DFT results

Task: estimate the r²SCAN result for monoclinic Ba7Au5 (C2/m).
Answer: volume 40.7 Å3/atom

Task: estimate the r²SCAN result for monoclinic Fe5Co2 (C2/m).
Answer: volume 11.5 Å3/atom

Task: estimate the r²SCAN+rVV10 result for BiPdIn2S6 (P21/m).
Answer: volume 24.7 Å3/atom

Task: estimate the r²SCAN result for tetragonal ScHf4Zr4 (I4/mmm).
Answer: volume 23.0 Å3/atom

Q: What does r²SCAN+rVV10 give for monoclinic BaUTe6 (P21/c)?
A: The volume is 34.4 Å3/atom.

Q: What does r²SCAN give for PbGdF5 (C2/c)?
A: The volume is 14.4 Å3/atom.

Measurements on Sm2Te4O11 (C2/c) find a volume of 14.91 Å³/atom (298 K, diffraction).
Q: What does r²SCAN give for Sm2Te4O11 (C2/c)?
A: The volume is 15.1 Å3/atom.

Q: What does r²SCAN give for monoclinic Rb2MnMoN4 (C2)?
A: The volume is 17.7 Å3/atom.